Simulation summary

Y₇RhV₈O₃₂ [I-4] by r2SCANh (remark: the magnetic order is undecided) => largest atom-resolved magnetic moment 2.63 Bohr magnetons, magnetization 0.08 T
Pt15OsSe16 [Fmm2] by r²SCAN => largest atom-resolved magnetic moment 1.23 Bohr magnetons, magnetization 0.00 T, energetic preference for ferromagnetism over the lowest-lying alternative ordering -5 meV per magnetic atom
Ba₆YCr(BO₃)₆ [R-3] by HSE (remark: the magnetic order is undecided) => largest atom-resolved magnetic moment 2.48 Bohr magnetons, magnetization 0.08 T, energetic preference for ferromagnetism over the lowest-lying alternative ordering 0.0 meV per magnetic atom
CuAuF₅ [P-1] by r²SCAN => largest atom-resolved magnetic moment 0.75 Bohr magnetons, magnetization 0.00 T, energetic preference for ferromagnetism over the lowest-lying alternative ordering -88 meV per magnetic atom
LiCrGeO₄ [Imma] by r2SCAN+U+rVV10 => largest atom-resolved magnetic moment 2.43 Bohr magnetons, magnetization 0.00 T, energetic preference for ferromagnetism over the lowest-lying alternative ordering -14 meV per magnetic atom
CaNbF₆ [R-3m] by HSE (remark: the magnetic order is undecided) => largest atom-resolved magnetic moment 0.50 Bohr magnetons, magnetization 0.08 T, energetic preference for ferromagnetism over the lowest-lying alternative ordering 0.0 meV per magnetic atom
Fe₈(AsO₄)(PO₄)₇ [P1] by r2SCAN+U => largest atom-resolved magnetic moment 3.86 Bohr magnetons, magnetization 0.00 T, energetic preference for ferromagnetism over the lowest-lying alternative ordering -16 meV per magnetic atom
Fe₃Rh₄Si [R-3m] by r²SCAN => largest atom-resolved magnetic moment 3.32 Bohr magnetons, magnetization 1.37 T, abs(P(EF)) 64 %, energetic preference for ferromagnetism over the lowest-lying alternative ordering 20 meV per magnetic atom
FePd₉Ga₂ [P4/mmm] by r²SCAN (remark: the magnetic order is undecided) => largest atom-resolved magnetic moment 3.58 Bohr magnetons, magnetization 0.00 T, abs(P(EF)) 0.00 %, energetic preference for ferromagnetism over the lowest-lying alternative ordering -1 meV per magnetic atom
LTT La₂NiO₄ by HSE => largest atom-resolved magnetic moment 1.64 Bohr magnetons, magnetization 0.00 T, energetic preference for ferromagnetism over the lowest-lying alternative ordering -113 meV per magnetic atom [observed: ordered moment 1.7 μB (for Ni, roughly)]
Sr₇Cu₈MgO₁₆ [Cm] by r2SCAN+U => largest atom-resolved magnetic moment 0.54 Bohr magnetons, magnetization 0.00 T
terbium orthoferrite [Pnma] by r2SCAN+U+rVV10 (remark: 4f moments left out) => largest atom-resolved magnetic moment 3.93 Bohr magnetons, magnetization 0.00 T, energetic preference for ferromagnetism over the lowest-lying alternative ordering -214 meV per magnetic atom [observed: ordered moment 8.6 μB (for Tb, 1.5 K), saturation magnetisation 0.0137 T (orthoferrite, weak net moment)]
LiMg₆RhBe₈Si₁₆P₃₂ [P1] by r²SCAN => largest atom-resolved magnetic moment 0.56 Bohr magnetons, magnetization 0.00 T, energetic preference for ferromagnetism over the lowest-lying alternative ordering -6.4 meV per magnetic atom
Ag₈Hg₃Sn₄NbSe₁₆ [P1] by r2SCAN+rVV10 (remark: the magnetic order is undecided) => largest atom-resolved magnetic moment 0.43 Bohr magnetons, magnetization 0.01 T, energetic preference for ferromagnetism over the lowest-lying alternative ordering 1 meV per magnetic atom
Mg₇GaV₈O₁₆ [P-1] by HSE => largest atom-resolved magnetic moment 2.19 Bohr magnetons, magnetization 0.04 T, energetic preference for ferromagnetism over the lowest-lying alternative ordering -240 meV per magnetic atom
MnVO₃-II by r2SCAN+U => largest atom-resolved magnetic moment 4.14 Bohr magnetons, magnetization 0.00 T, energetic preference for ferromagnetism over the lowest-lying alternative ordering -10 meV per magnetic atom
Mn₃Ni₁₂Sb [Im-3m] by r²SCAN => largest atom-resolved magnetic moment 3.55 Bohr magnetons, magnetization 1.11 T, abs(P(EF)) 23 %, energetic preference for ferromagnetism over the lowest-lying alternative ordering 60 meV per magnetic atom
Bi₁₂NiIn₃O₂₈ [P1] by r²SCAN (remark: the magnetic order is undecided) => largest atom-resolved magnetic moment 0.87 Bohr magnetons, magnetization 0.02 T, energetic preference for ferromagnetism over the lowest-lying alternative ordering -1 meV per magnetic atom
Ga₈V₇SbO₂₄ [C2/m] by r2SCAN+U (remark: the magnetic order is undecided) => largest atom-resolved magnetic moment 2.25 Bohr magnetons, magnetization 0.17 T, abs(P(EF)) 100 %, energetic preference for ferromagnetism over the lowest-lying alternative ordering -8 meV per magnetic atom
MoGa₃₁Sb₂₄As₈ [Cm] by r2SCAN+rVV10 (remark: the magnetic order is undecided) => largest atom-resolved magnetic moment 1.79 Bohr magnetons, magnetization 0.00 T, energetic preference for ferromagnetism over the lowest-lying alternative ordering -1 meV per magnetic atom
Cu16Mg8Sn7MoTe32 [I-42m] by r2SCAN+rVV10 (remark: the magnetic order is undecided) => largest atom-resolved magnetic moment 1.54 Bohr magnetons, magnetization 0.01 T, energetic preference for ferromagnetism over the lowest-lying alternative ordering 0.0 meV per magnetic atom
iron ditelluride [Pa-3] by r²SCAN (remark: the magnetic order is undecided) => largest atom-resolved magnetic moment 3.20 Bohr magnetons, magnetization 0.00 T, abs(P(EF)) 0.00 %
Be₇FeAl₈Si₈N₂₄ [P1] by r²SCAN (remark: the magnetic order is undecided) => largest atom-resolved magnetic moment 3.04 Bohr magnetons, magnetization 0.11 T, energetic preference for ferromagnetism over the lowest-lying alternative ordering -1 meV per magnetic atom
V₃Cr₃Ge₂ [R32] by r²SCAN (remark: the magnetic order is undecided) => largest atom-resolved magnetic moment 0.83 Bohr magnetons, magnetization 0.07 T, abs(P(EF)) 31 %